Simulation summary

Calculations on cubic CoSe2 [Pa-3] with rev-vdW-DF2 yield a lattice constant a of 5.804 Å. Experiment gives it a = 5.857 Å (pyrite).
With r²SCAN+rVV10, we obtain for LaIr2 [Fd-3m] a lattice constant a of 7.672 Å. In experiments on it, a = 7.688 Å (C15 Cu2Mg type).
Calculations on monoclinic TaNi3 [No. 11] with OFR2 yield a lattice constant a of 4.485 Å, a lattice constant b of 5.062 Å, a lattice constant c of 8.536 Å and a cell angle β of 100.82 degrees. In the lab, TaNi3 (P21/m) shows a = 4.532, b = 5.125, c = 8.632 Å (quoted cell, on the paper's own axes).
Calculations on GaN (gallium mononitride) with DFT (PBEsol) yield a lattice constant a of 3.187 Å and a lattice constant c of 5.191 Å. Experimentally, it has a = 3.189, c = 5.186 Å (wurtzite, single crystal, 5e+19 carriers per cm³, 298 K, high-pressure grown platelets).
With hybrid DFT (HSE06), we obtain for Sr(N3)2 [Fddd] a lattice constant a of 6.122 Å, a lattice constant b of 11.581 Å and a lattice constant c of 12.033 Å. As measured, it has a = 6.12, b = 11.546, c = 11.826 Å (single crystal, single-crystal X-ray diffraction, on the paper's own axes).
Calculations on orthorhombic diruthenium trisilicide with HSEsol yield a lattice constant a of 10.951 Å, a lattice constant b of 8.864 Å and a lattice constant c of 5.480 Å. As measured, Ru2Si3 (Pbcn) has a = 10.991, b = 8.905, c = 5.495 Å (diffraction, on the paper's own axes).
Calculations on tetragonal sodium tetrathiophosphate [No. 114] with vdW-DF3-opt2 yield a lattice constant a of 6.889 Å and a lattice constant c of 7.031 Å. As measured, it has a = 6.956, c = 7.088 Å (tetragonal, powder XRD).
Calculations on CuSCN [Pbca] with DFT (LDA) yield a lattice constant a of 6.375 Å, a lattice constant b of 10.833 Å and a lattice constant c of 6.967 Å. As measured, it has a = 6.662, b = 10.994, c = 7.224 Å (diffraction, on the paper's own axes).
Calculations on K6Yb3P5S20 [C2/c] with DFT (PBEsol) yield a lattice constant a of 27.111 Å, a lattice constant b of 12.559 Å, a lattice constant c of 25.168 Å and a cell angle β of 118.02 degrees.
With optB86b-vdW, we obtain for chalcopyrite zinc germanium diarsenide a lattice constant a of 5.700 Å and a lattice constant c of 11.265 Å. As measured, ZnGeAs2 (I-42d) has a = 5.672, c = 11.153 Å (chalcopyrite, 298 K).
Calculations on orthorhombic LaAu [No. 62] with PBE0 yield a lattice constant a of 7.708 Å, a lattice constant b of 4.959 Å and a lattice constant c of 5.837 Å. As measured, it has a = 7.605 Å (single crystal, 295 K, single-crystal X-ray diffraction, on the paper's own axes).
With DFT (LDA), we obtain for rhombohedral LuFe2O4 [No. 166] a lattice constant a of 3.346 Å and a lattice constant c of 24.491 Å. In experiments on LuFe2O4 (R-3m), a = 3.441, c = 25.239 Å (polycrystal, laboratory XRD).
Calculations on C11b tungsten silicide with hybrid DFT (HSE06) yield a lattice constant a of 3.201 Å and a lattice constant c of 7.794 Å. Experiment gives it a = 3.212, c = 7.835 Å (MoSi2 type).
Calculations on Li [Im-3m] with r²SCAN0 yield a lattice constant a of 3.487 Å. When Li (Im-3m) is measured, a = 3.51 Å.
Calculations on rock-salt silver monochloride [No. 225] with r²SCAN0 yield a lattice constant a of 5.561 Å. When it is measured, a = 5.55 Å (cubic).
Calculations on CuFeS2 [I-42d] with PBE0 yield a lattice constant a of 5.325 Å and a lattice constant c of 10.508 Å. Measurements on CuFeS2 (I-42d) find a = 5.25 Å (chalcopyrite).